DFT results

r2SCAN run on ScPt2 (Immm) finished: shear modulus = 61 GPa, Young's modulus = 164 GPa
PBEsol run on ClK₂O₇ (Pmn2₁, no. 31) (remark: the magnetic order is undecided) finished: largest atomic moment = 0.28 μB, magnetisation = 0.00 T, lead of parallel spins over the best other order = 0.0 meV per magnetic atom
PBEsol+DMFT at 600 K run on perovskite LaNiO₃ (R-3c, no. 167), double counting: following, kelvin: 600 finished: magnetic ions' share of the states at the poorer edge of the gap by DMFT, taken as 0 if there is no gap or a wide band sets it = 0.0 %
r²SCANh run on Li₂BaS₂ (lithium barium sulfide) (I4/mmm, no. 139) finished: formation energy = -1.88 eV/atom
r2SCAN run on La2Hf4O11 (Cm) finished: density = 8.94 g/cm³, cohesive energy = 7.60 eV/atom
r2SCAN run on KCrTe₂ (potassium chromium telluride) (Fd-3m, no. 227) finished: largest atomic moment = 3.40 μB, magnetisation = 0.30 T, lead of parallel spins over the best other order = 36 meV per magnetic atom
r2SCAN run on Mo₃Zn₅Al₄ intermetallic (I4/mmm, no. 139) finished: magnetic moment = 0.00 μB/atom
HSEsol run on K₂S (dipotassium sulfide) (P6₃/mmc, no. 194) finished: magnetic moment = 0.00 μB/atom
r2SCAN run on NaCoSnO4 (P4122) finished: magnetic moment = 0.00 μB/atom
r2SCAN run on MgPt3O6 (Cmmm) finished: density = 10.46 g/cm³, energy above competing phases = -45 meV/atom, cohesive energy = 4.71 eV/atom
r2SCAN run on Rb2Li4Te3 (I4/mmm) finished: density = 3.66 g/cm³, energy above competing phases = 11 meV/atom, cohesive energy = 2.85 eV/atom
PBE run on half-Heusler CoSbV finished: magnetic moment = 0.33 μB/atom [lab value: saturation moment per atom = 0.06 μB (C1_b half-Heusler)]
r2SCAN run on KZnNiF7 (Imma) finished: formation energy = -2.31 eV/atom
PBE run on EuF₆Si (R-3, no. 148) finished: density = 3.59 g/cm³, energy above competing phases = -44 meV/atom, cohesive energy = 5.10 eV/atom
r²SCAN+rVV10 run on Ba2GaSnN (P21/m) finished: formation energy = -0.80 eV/atom
r²SCAN+rVV10 run on AsSeTh (P4/nmm, no. 129) finished: bulk modulus = 95 GPa
r²SCAN+rVV10 run on CuAlCl₄ (cuprous aluminum chloride) (I-4, no. 82) finished: formation energy = -1.44 eV/atom
r2SCAN run on AlBe₂CN (Pnma, no. 62) finished: shear modulus = 159 GPa, Young's modulus = 374 GPa
r2SCAN run on Na₇Cu₂F₁₁ (sodium copper fluoride) (P-1, no. 2) finished: density = 3.09 g/cm³, energy above competing phases = 84 meV/atom, cohesive energy = 3.81 eV/atom
r²SCAN+rVV10 run on RbCuBr₂ (rubidium copper bromide) (I4/mcm, no. 140) finished: formation energy = -1.13 eV/atom
PBE run on Cs₅Pt₄Tl intermetallic (I-4, no. 82) finished: magnetic moment = 0.00 μB/atom
r²SCAN+rVV10 run on PbHg₃Br₅ (lead mercury bromide) (I4/mmm, no. 139) finished: magnetic moment = 0.00 μB/atom
r2SCAN run on As₂BNa₂Re₂ (I4/mmm, no. 139) finished: volume = 18.0 Å³/atom
PBE run on TiSb₂ (titanium diantimonide) (I4/mcm, no. 140) finished: bulk modulus = 89 GPa [lab value: bulk modulus = 91 GPa (CuAl2-type, resonant ultrasound spectroscopy)]
PBE run on Zr₄NiBi₂ intermetallic (I4/mcm, no. 140) finished: bulk modulus = 80 GPa
r2SCAN run on R-niobia, element: Li finished: computed band gap once filled with Li = 0.00 eV
r2SCAN run on AsClO₄Th (C2/m, no. 12) finished: formation energy = -2.54 eV/atom
r²SCAN linear response run on Sr₃Fe₂O₅ (strontium iron oxide) (Cmmm, no. 65) finished: magnon bandwidth by linear response = 69 meV, Curie-Weiss temperature by linear response = -401 K, magnon speed by linear response = 31.4 km/s
DD-r²SCANH with spin-orbit coupling run on AlO₈RbTe₂ (C2/m, no. 12) finished: computed band gap = 5.58 eV
r2SCAN run on Cl₅Cs₂IPd (I4mm, no. 107) finished: magnetic moment = 0.00 μB/atom
r2SCAN run on Li₄FeN₂ (lithium nitridoferrate(II)) (Immm, no. 71) finished: shear modulus = 29 GPa, Young's modulus = 73 GPa
PBE run on SiO₂ (silicon(IV) oxide) (I-43m, no. 217) finished: volume = 19.4 Å³/atom [lab value: SiO2 (P3221): volume = 12.57 Å³/atom (diffraction)]